{"compound": "ordered CdSe₀.₂₅S₀.₅Te₀.₂₅", "space_group": "Pm, no. 6", "method": "PBE", "volume per atom [A^3/atom]": 29.4}
{"compound": "scheelite WSrO₄(001) surface", "system": "8.9 Å thick film", "method": "HSE06@PBE", "calculated minimum direct band gap [eV]": 6.330}
{"compound": "IrPtSi₂", "space_group": "Pmn2₁, no. 31", "method": "PBEsol", "volume per atom [A^3/atom]": 14.4}
{"compound": "Ru₉Nb₂Ta(0001) surface", "space_group": "P3̄m1, no. 164", "system": "6.7 Å thick film", "method": "PBEsol", "avg. NN distance r_NN [Å]": 2.650, "extent of the slab's atomic coordinates along the surface normal [Å]": 4.312, "shortest nearest-neighbor distance [Å]": 2.630}
{"compound": "eta2-CuAl", "method": "PBE", "density of states N(E) averaged over approximately E_F ± 0.4 eV [states/eV per atom]": 0.211}
{"compound": "ordered GaP₀.₈As₀.₂(100) surface", "space_group": "Imm2, no. 44", "system": "7.9 Å thick film", "method": "HSE06@PBE", "VBM depth below vacuum [eV]": 5.71}
{"compound": "SnSb", "space_group": "I-4m2", "system": "(100) surface, 8.9 Å film", "method": "PBE", "work function φ [eV]": 4.41}
{"compound": "ordered HfSe₁.₅S₀.₅", "system": "2D sheet", "method": "TPSS", "VBM depth below vacuum [eV]": 5.79}
{"compound": "GeSi₃C₃Sn(112̄0) surface", "space_group": "P3m1, no. 156", "system": "5.1 Å thick film", "method": "PBE", "avg. NN distance r_NN [Å]": 1.938, "extent of the slab's atomic coordinates along the surface normal [Å]": 4.889, "shortest nearest-neighbor distance [Å]": 1.728}
{"compound": "W₃S₅Te", "space_group": "Cm, no. 8", "method": "HSE06@PBE", "calculated minimum direct band gap [eV]": 1.721}
{"compound": "ordered In₀.₇₅Al₀.₂₅N", "space_group": "P3m1, no. 156", "system": "neutral missing nitrogen atom (v_N) (site 3 of 4), 32 atoms per supercell", "method": "r2SCANh", "calculated largest eigenvalue gap in the neighborhood of the Fermi level [eV]": 1.291, "calculated energy of the lowest unoccupied state relative to the highest occupied state [eV]": 0.000, "largest on-site spin moment [μ_B]": 0.030}
{"compound": "zinc-blende InAs", "space_group": "F-43m", "system": "(110) surface, 17.2 Å film", "method": "LAK", "electron affinity (EA) [eV]": 4.14, "lab value": "electron affinity 4.9 eV (single crystal, (110) face, photoelectric threshold minus gap)"}
{"compound": "Re₂Hf(101̄0) surface", "space_group": "P6₃/mmc, no. 194", "system": "4.5 Å thick film", "method": "PBEsol", "density of states N(E) averaged over approximately E_F ± 0.2 eV [states/eV per atom]": 1.504}
{"compound": "PbSnGe₂Si₁₆", "space_group": "Pm, no. 6", "method": "PBEsol", "remark": "doubtful: it includes the strain energy of another functional's geometry", "E_mix (ref. SnGeSi₈ and PbGeSi₈, both R3m) [meV/atom]": 0.254}
{"compound": "ordered Mg₀.₂Cd₀.₂Zn₀.₆O", "space_group": "Cm, no. 8", "method": "PBEsol", "average distance d_avg from Mg to the 4 nearest atoms [Å]": 1.969, "average distance d_avg from Cd to the 4 nearest atoms [Å]": 2.187}
{"compound": "chalcopyrite InAgSe₂(110) surface", "system": "6.6 Å thick film", "method": "HSEsol", "VBM depth below vacuum [eV]": 6.30}
{"compound": "ordered Sc₀.₅Al₀.₅N(101̄0) surface", "space_group": "R3̄m, no. 166", "system": "3.5 Å thick film", "method": "PBEsol", "electron affinity (EA) [eV]": 2.75}
{"compound": "NbTa₂Hf₂CN₄", "space_group": "Cm, no. 8", "method": "PBEsol", "remark": "doubtful: the cell and its end members may not have kept one structure", "E_mix (ref. Hf₂Nb₃CN₄ and Hf₂Ta₃CN₄, both Cm) [meV/atom]": -7.081}
{"compound": "ilmenite-type SnZnO₃(101̄1) surface", "system": "8.8 Å thick film", "method": "MACE-MPA-0+D3(BJ) (machine-learned potential)", "E_surf [J m⁻²]": 1.89}
{"compound": "WNbS₄", "space_group": "Cm, no. 8", "method": "PBE", "remark": "doubtful: it includes the strain energy of another functional's geometry", "enthalpy of formation [eV per atom]": -0.95}
{"compound": "ordered AlSe₀.₇₅S₀.₂₅", "space_group": "P3m1, no. 156", "system": "neutral copper interstitial (Cuᵢ), 32 atoms per supercell, pure elements as reference", "method": "PBE+D3", "remark": "doubtful: it includes the strain energy of another functional's geometry", "defect formation energy [eV]": 1.17}
{"compound": "TiHf₂S₆", "space_group": "C2/m, no. 12", "system": "2D sheet, 2 ML", "method": "PBE+D3(BJ)", "VBM depth below vacuum [eV]": 6.10}
{"compound": "ordered Ga₀.₂Al₀.₈As₀.₂Sb₀.₈(010) surface", "space_group": "P1, no. 1", "system": "8.7 Å thick film", "method": "PET-OMat-S+D3(BJ) (machine-learned potential)", "E_surf [J m⁻²]": 0.75}
{"compound": "CuAl₃Sc₄", "space_group": "Im3̄m, no. 229", "method": "r2SCAN", "volume per atom [A^3/atom]": 18.9}
{"compound": "β-Ag₂Te(001) surface", "space_group": "P2₁/c, no. 14", "system": "3.8 Å thick film", "method": "optB88-vdW", "calculated E_gap [eV]": 0.00, "lab value": "bulk Ag2Te (P21/c): band gap 0.01 eV (absorption derived from THz-to-UV reflectivity)"}
{"compound": "β-GaS", "space_group": "P63/mmc", "system": "sheet, 3 layers", "method": "r2SCAN+D3(BJ)", "VBM depth below vacuum [eV]": 6.07, "lab value": "GaS (P63/mmc): ionisation energy 6.5 eV"}
{"compound": "NiTiSi₂", "space_group": "Pmn2₁, no. 31", "method": "WC", "density of states N(E) averaged over approximately E_F ± 0.2 eV [states/eV per atom]": 0.358}
{"compound": "AgIrRu₂", "space_group": "Pmmm, no. 47", "method": "PBE", "unit cell dimension a [Å]": 2.715, "unit cell dimension b [Å]": 3.900, "c lattice constant [Å]": 5.640, "calculated density [g/cm³]": 13.96, "avg. NN distance r_NN [Å]": 2.635, "shortest nearest-neighbor distance [Å]": 2.563}
{"compound": "Ga₅InP₃As₃", "space_group": "Pm, no. 6", "system": "tin on the phosphorus site (Sn_P) (site 2 of 3), 1 out of 6", "method": "PBEsol", "calculated largest eigenvalue gap in the neighborhood of the Fermi level [eV]": 0.206, "calculated energy of the lowest unoccupied state relative to the highest occupied state [eV]": 0.000}
{"compound": "TaFeLaKO₆", "space_group": "P4mm, no. 99", "system": "neutral missing oxygen atom (v_O) (site 2 of 4), 30 atoms per supercell, pure elements as reference", "method": "PBEsol", "remark": "not the ground state", "defect formation energy [eV]": 4.44}
{"compound": "ordered Mg₀.₂₅Zn₀.₇₅O", "space_group": "Pm, no. 6", "system": "nitrogen on the oxygen site (N_O) (site 3 of 4), dopant: N, 6.25%", "method": "PBEsol", "net spin magnetisation per cell [μ_B]": 1, "largest on-site spin moment [μ_B]": 0.345}
{"compound": "NaBiF4", "space_group": "R-3m", "system": "Cd substituting for Bi, 1 in 4", "method": "r2SCAN", "remark": "doubtful", "c lattice constant [Å]": 18.39, "per-atom volume change ΔV/V_0 [%]": -3.833}